{"compound": "Mg3PCl3", "space_group": "Pm-3m", "method": "r2SCAN meta-GGA", "Hill-averaged Poisson ratio": 0.222, "longitudinal wave velocity of the polycrystalline aggregate [km s⁻¹]": 6.713, "isotropic aggregate VS [km s⁻¹]": 4.013, "Debye temperature from elastic constants [K]": 486.3}
{"compound": "PdGeTe", "space_group": "F-43m", "method": "HSE06 hybrid DFT", "Hill-averaged Poisson ratio": 0.385, "longitudinal wave velocity of the polycrystalline aggregate [km s⁻¹]": 3.930, "isotropic aggregate VS [km s⁻¹]": 1.699, "Debye temperature from elastic constants [K]": 204.1}
{"compound": "AuLaSn", "space_group": "F4̄3m", "method": "DFT (PBEsol)", "Hill-averaged Poisson ratio": 0.321, "longitudinal wave velocity of the polycrystalline aggregate [km s⁻¹]": 3.631, "isotropic aggregate VS [km s⁻¹]": 1.864, "Debye temperature from elastic constants [K]": 206.6}
{"compound": "MgMn₄Zr", "space_group": "F4̄3m", "method": "DFT (PBEsol)", "Hill-averaged Poisson ratio": 0.338, "longitudinal wave velocity of the polycrystalline aggregate [km s⁻¹]": 6.424, "isotropic aggregate VS [km s⁻¹]": 3.182, "Debye temperature from elastic constants [K]": 450.1}
{"compound": "F₃Mg₃N", "space_group": "Pm3̄m", "method": "r2SCAN meta-GGA", "Hill-averaged Poisson ratio": 0.194, "longitudinal wave velocity of the polycrystalline aggregate [km s⁻¹]": 8.769, "isotropic aggregate VS [km s⁻¹]": 5.402, "Debye temperature from elastic constants [K]": 809.6}
{"compound": "AgPd₄Sr", "space_group": "F4̄3m", "method": "DFT (PBEsol)", "Hill-averaged Poisson ratio": 0.347, "longitudinal wave velocity of the polycrystalline aggregate [km s⁻¹]": 4.259, "isotropic aggregate VS [km s⁻¹]": 2.061, "Debye temperature from elastic constants [K]": 263.8}
{"compound": "MoSi₂V", "space_group": "Pmm2", "method": "DFT (PBEsol)", "Hill-averaged Poisson ratio": 0.370, "longitudinal wave velocity of the polycrystalline aggregate [km s⁻¹]": 6.594, "isotropic aggregate VS [km s⁻¹]": 2.993, "Debye temperature from elastic constants [K]": 420.4}
{"compound": "AgAu₄Zr", "space_group": "F4̄3m", "method": "DFT (PBEsol)", "Hill-averaged Poisson ratio": 0.365, "longitudinal wave velocity of the polycrystalline aggregate [km s⁻¹]": 3.855, "isotropic aggregate VS [km s⁻¹]": 1.777, "Debye temperature from elastic constants [K]": 226.3}
{"compound": "GePtSr₂", "space_group": "Amm2", "method": "DFT (PBEsol)", "Hill-averaged Poisson ratio": 0.329, "longitudinal wave velocity of the polycrystalline aggregate [km s⁻¹]": 3.203, "isotropic aggregate VS [km s⁻¹]": 1.618, "Debye temperature from elastic constants [K]": 178.4}
{"compound": "AlAuTi", "space_group": "F4̄3m", "method": "DFT (PBEsol)", "Hill-averaged Poisson ratio": 0.305, "longitudinal wave velocity of the polycrystalline aggregate [km s⁻¹]": 5.033, "isotropic aggregate VS [km s⁻¹]": 2.663, "Debye temperature from elastic constants [K]": 336.2}
{"compound": "CoNiPt₂", "space_group": "P2/m", "method": "DFT (PBEsol)", "Hill-averaged Poisson ratio": 0.301, "longitudinal wave velocity of the polycrystalline aggregate [km s⁻¹]": 5.030, "isotropic aggregate VS [km s⁻¹]": 2.682, "Debye temperature from elastic constants [K]": 378.8}
{"compound": "Mo3Co", "space_group": "Cmmm", "method": "DFT (PBEsol)", "Hill-averaged Poisson ratio": 0.339, "longitudinal wave velocity of the polycrystalline aggregate [km s⁻¹]": 6.316, "isotropic aggregate VS [km s⁻¹]": 3.119, "Debye temperature from elastic constants [K]": 432.7}
{"compound": "BaKO₆Ta₂", "space_group": "Fm3̄m", "method": "DFT (PBEsol)", "Hill-averaged Poisson ratio": 0.259, "longitudinal wave velocity of the polycrystalline aggregate [km s⁻¹]": 6.632, "isotropic aggregate VS [km s⁻¹]": 3.782, "Debye temperature from elastic constants [K]": 531.1}
{"compound": "BaGa₄Sr", "space_group": "F4̄3m", "method": "HSE06 hybrid DFT", "Hill-averaged Poisson ratio": 0.194, "longitudinal wave velocity of the polycrystalline aggregate [km s⁻¹]": 3.841, "isotropic aggregate VS [km s⁻¹]": 2.367, "Debye temperature from elastic constants [K]": 268.9}
{"compound": "W3Te", "space_group": "Pm-3n", "method": "DFT (PBEsol)", "Hill-averaged Poisson ratio": 0.362, "longitudinal wave velocity of the polycrystalline aggregate [km s⁻¹]": 4.553, "isotropic aggregate VS [km s⁻¹]": 2.116, "Debye temperature from elastic constants [K]": 277.2}
{"compound": "BaTiF6", "space_group": "Fm-3m", "method": "DFT-LDA", "Hill-averaged Poisson ratio": 0.353}
{"compound": "AgBC₄P₄", "space_group": "P4̄3m", "method": "PET-OMAD-S (machine-learned potential)", "Hill-averaged Poisson ratio": 0.473, "longitudinal wave velocity of the polycrystalline aggregate [km s⁻¹]": 4.273, "isotropic aggregate VS [km s⁻¹]": 0.967, "Debye temperature from elastic constants [K]": 109.1}
{"compound": "strontium disilicide", "space_group": "P4₃32", "method": "PET-OMAD-S (machine-learned potential)", "Hill-averaged Poisson ratio": 0.274, "longitudinal wave velocity of the polycrystalline aggregate [km s⁻¹]": 5.333, "isotropic aggregate VS [km s⁻¹]": 2.974, "Debye temperature from elastic constants [K]": 347.8, "experiment": "Debye temperature = 380 K (polycrystal, from elastic constants, quoted from Hashimoto et al.)"}
{"compound": "Cu₇Ir", "space_group": "Fm3̄m", "method": "DFT (PBEsol)", "Hill-averaged Poisson ratio": 0.354, "longitudinal wave velocity of the polycrystalline aggregate [km s⁻¹]": 4.954, "isotropic aggregate VS [km s⁻¹]": 2.353, "Debye temperature from elastic constants [K]": 346.5}
{"compound": "AlBa₂O₆V", "space_group": "Fm3̄m", "method": "DFT (PBEsol)", "Hill-averaged Poisson ratio": 0.242, "longitudinal wave velocity of the polycrystalline aggregate [km s⁻¹]": 7.135, "isotropic aggregate VS [km s⁻¹]": 4.162, "Debye temperature from elastic constants [K]": 605.1}
{"compound": "YPd4Ag", "space_group": "F-43m", "method": "HSE06 hybrid DFT", "Hill-averaged Poisson ratio": 0.334, "longitudinal wave velocity of the polycrystalline aggregate [km s⁻¹]": 4.445, "isotropic aggregate VS [km s⁻¹]": 2.217, "Debye temperature from elastic constants [K]": 284.9}
{"compound": "barium fluorosilicate", "space_group": "Fm3̄m", "method": "DFT (PBEsol)", "Hill-averaged Poisson ratio": 0.344}
{"compound": "O₆Si₂Ti", "space_group": "C2", "method": "r2SCAN meta-GGA", "remark": "doubtful: two programs disagree under PBEsol", "Hill-averaged Poisson ratio": 0.098}
{"compound": "half-Heusler AlGeLi", "method": "DFT (PBEsol)", "Hill-averaged Poisson ratio": 0.162, "longitudinal wave velocity of the polycrystalline aggregate [km s⁻¹]": 6.225, "isotropic aggregate VS [km s⁻¹]": 3.952, "Debye temperature from elastic constants [K]": 497.4}